* Nb₅Mo₃ in P4/mmm: DFT-HSE06 theoretical band gap 0.0 eV
* ordered Mg₀.₄Cd₀.₄Hg₀.₂Te in Cm, +2% (001) biaxial strain: PBE0-1/3 theoretical band gap 2.6 eV
* MgGeO₃ ilmenite, +1% axial strain in the [0001] direction: DFT (LDA) theoretical band gap 3.9 eV [lab value: unstrained MgGeO3 (Pbca): optical gap 5.68 eV (polycrystal, 295 K, diffuse reflectance)]
* BaPb₃O₄ in Cmmm: DFT-HSE06 theoretical band gap 0.9 eV